Computed values

We ran rVV10 on a two-dimensional (2D) nanosheet of BiInSb2Se6 [Cm] (2 monolayers) and found that its calculated smallest direct gap is 0.607 eV.
When the point defect Ti_Ta (12-fold site) in Ta3B2 [P4/mbm] (1-in-18 replacement) is calculated with SevenNet-l3i5 (machine-learned potential), the substitutional energy is -0.21 eV.
We ran r²SCAN on a neutral Ga interstitial in Ag3GaBi3S8 [R-3m] (30-atom cell) and found that its largest host-atom relaxation distance is 3.787 Å.
We ran GGA-PBEsol on a neutral S-on-C antisite in Y4CNS2 [P-3m1] (32-atom cell, from the pure elements) and found that its E_f is -2.99 eV.
When the (110) surface plane of ordered TiGe0.5Si1.5 [Pmm2] (4.5 Å thin film) is calculated with HSE, the E_vac − EF is 3.94 eV.
When KLi2As [R-3m] is calculated with r²SCAN, the calculated smallest direct gap is 0.899 eV.
We ran MS-PBEl on Mo3Al4 [I4/mmm] and found that its density of states within about 0.4 eV of the Fermi energy is 0.660 states/eV per atom.
When the (110) surface of MgLa2Y [P4mm] (5.2 Å film) is calculated with r²SCAN, the mean nearest-neighbour distance is 3.277 Å, the slab thickness between the outermost nuclei is 2.663 Å and the closest atom–atom distance is 3.158 Å.
When the point defect Mn_Fe in a sheet of FeNiTe (1-in-8 replacement) is calculated with r²SCAN, the unit-cell parameter a is 4.044 Å, the distance between the outermost atomic planes is 4.574 Å, the average distance from the dopant site to its 13 nearest neighbors is 2.722 Å and the relative change in area per atom is 0.523 %.
We ran r²SCAN on the (10-10) surface plane of RuCu2Al6 [P-3m1] (10.5 Å thin film) and found that its surface formation energy is 1.67 J m-2.
We ran MACE-MPA-0 (machine-learned potential) on Ti4FeZn [P4/mmm] and found that its shear modulus (VRH average) is 61.45 GPa, its Hill-averaged Young's modulus is 160.1 GPa, its elastic stiffness constant C11 is 230.8 GPa, its elastic stiffness constant C12 is 75.19 GPa, its elastic stiffness constant C13 is 109.9 GPa and its elastic stiffness constant C33 is 171.5 GPa.
We ran HSE on the point defect Va_W× in WGa4 [Im-3m] (calculated in a cell of 40 atoms) and found that its calculated HOMO-LUMO gap is 0.000 eV.
When Cl substituting for S (site 2 of 3) in HgZn5S3Se3 [Pmm2] (1 in 6) is calculated with r²SCAN, the calculated maximum gap around the Fermi energy is 0.783 eV and the calculated HOMO-LUMO gap is 0.000 eV.
In the lab, GaP0.25As0.75 (alloy, F-43m) shows a band gap of 1.72 eV (film, photoluminescence). When the point defect Va_As× (site 2 of 6) in ordered GaP0.25As0.75 [P3m1] (calculated in a cell of 48 atoms) is calculated with HSE, the calculated maximum gap around the Fermi energy is 0.345 eV and the calculated HOMO-LUMO gap is 0.000 eV.
When the (101) surface plane of LaRhAsF [P4/nmm] (10.9 Å thin film) is calculated with r²SCAN, the mean nearest-neighbour distance is 2.448 Å, the slab thickness between the outermost nuclei is 10.16 Å and the closest atom–atom distance is 2.388 Å.
We ran HSE on Ba2SrPbO5 [P-42m] and found that its ΔEf is -2.07 eV per atom.